PBE0 run on Ca2BaSeO6 (space group R-3), biaxially strained by -2% in the (0001) plane finished: computed Eg (direct) = 5.892 eV, elastic strain energy = 9.098 meV/atom, average in-plane normal stress (+ tensile, − compressive) = -5.316 GPa
hybrid DFT (HSE06) run on MgAgAsO4 (space group Cmcm) finished: computed Eg (direct) = 3.728 eV
DFT-LDA run on Zn2BeCdS4 (space group P3m1) finished: computed Eg (direct) = 1.788 eV
hybrid DFT (HSE06) run on Hg2Mg2S3Se (space group P3m1) finished: computed Eg (direct) = 1.162 eV
DD-RSH-CAM run on SnCa6S8 (space group Fm-3m) finished: computed Eg (direct) = 2.977 eV
DFT (PBEsol) run on Li6OTe2 (space group Fm-3m) finished: computed Eg (direct) = 1.439 eV
hybrid DFT (HSE06) run on CdHgBeS3 (space group Imm2) finished: computed Eg (direct) = 1.936 eV, harmonic mean of the directional hole effective masses = 0.393 m_e
hybrid DFT (HSE06) run on KPN2 (space group Fd-3m), on the lattice of RbPN2 finished: computed Eg (direct) = 3.770 eV
GW (G0W0 from r²SCAN) run on GeSi4 (space group C2/m) finished: computed Eg (direct) = 1.510 eV
hybrid DFT (HSE06) run on Sc3In2N5 (space group R3m), with the lattice vectors of Ga2Sc3N5 finished: computed Eg (direct) = 2.911 eV
HSE06+D3 run on BS (space group Fmm2), on the lattice of BSe finished: computed Eg (direct) = 3.709 eV
r²SCANh run on Mg2SeTe (space group P4/mmm) finished: computed Eg (direct) = 1.992 eV
DFT (PBEsol) run on Mo2ZrO8 (space group C2/c), uniaxial ε_[100] = +2%, ε⊥ = 0 finished: computed Eg (direct) = 2.966 eV
hybrid DFT (HSE06) run on GaIn2ScO6 (space group P-6m2) finished: computed Eg (direct) = 3.680 eV
DFT-LDA run on rhombohedral BiAlO3 (space group R3c) finished: computed Eg (direct) = 2.953 eV
RS-DDH run on Sr2GeO4 (space group Ama2) finished: computed Eg (direct) = 6.214 eV
hybrid DFT (HSE06) run on orthorhombic ZnGeN2, uniaxial ε_[100] = +2%, ε⊥ = 0 finished: computed Eg (direct) = 3.158 eV; vs observed: unstrained ZnGeN2 (Pna21): band gap 3.2 eV
GW (G0W0 from HSE06) run on Sc2InAlN4 (space group Pm), +1.5% biaxial strain in the (010) plane, other dimensions held finished: computed Eg (direct) = 3.133 eV
N12-SX run on AlBP2 (space group R3m) finished: computed Eg (direct) = 2.554 eV
N12-SX run on LaK2RbBr6 (space group R3), biaxially strained by +1% in the (0001) plane finished: computed Eg (direct) = 5.837 eV
hybrid DFT (HSE06) run on Al2Ga2N3As (space group Cmm2), with the lattice vectors of Ga2Al2N3P finished: computed Eg (direct) = 0.408 eV
MN15 run on MgHg3SeTe3 (space group Pmm2) finished: computed Eg (direct) = 1.443 eV
evGW@r²SCAN run on TlNaCs2F6 (space group Fm-3m) finished: computed Eg (direct) = 8.180 eV
hybrid DFT (HSE06) run on Bi3Sr6IBr2 (space group C2/m) finished: computed Eg (direct) = 1.296 eV
r²SCAN+D3(BJ) run on monoclinic InSe (space group C2/m), +1.12% shear deformation between [010] and [100] finished: computed Eg (direct) = 1.610 eV; vs observed: unstrained InSe (rhombohedral, R3m): smallest direct gap 1.35 eV
DD-r²SCANH run on inverse spinel TiMg2O4 (space group Imma) finished: computed Eg (direct) = 5.430 eV
DFT-LDA run on K2CsAs (space group Fm-3m) finished: computed Eg (direct) = 1.184 eV
M11 run on HfRuIrAl (space group F-43m) finished: computed Eg (direct) = 4.343 eV
hybrid DFT (HSE06) run on BiCdO2I (space group I4mm) finished: computed Eg (direct) = 2.725 eV, median optical transition energy = 6.577 eV; vs observed: BiCdO2I (alloy, I4/mmm): band gap 2.52 eV (nanostructure, optical absorption edge)
DD-RSH-CAM run on TlK2AsCl6 (space group R3), biaxially strained by +0.8% in the (11-20) plane (remark: doubtful: the cells may differ in a second way, such as a distortion that only some of them made, so their differences needn't come from the stated change) finished: computed Eg (direct) = 4.248 eV
DD-RSH-CAM+SOC run on W2SnS3Se3 (space group Cm) finished: computed Eg (direct) = 0.682 eV
DFT-LDA run on Zn4SSeTe2 (space group P3m1) finished: computed Eg (direct) = 0.449 eV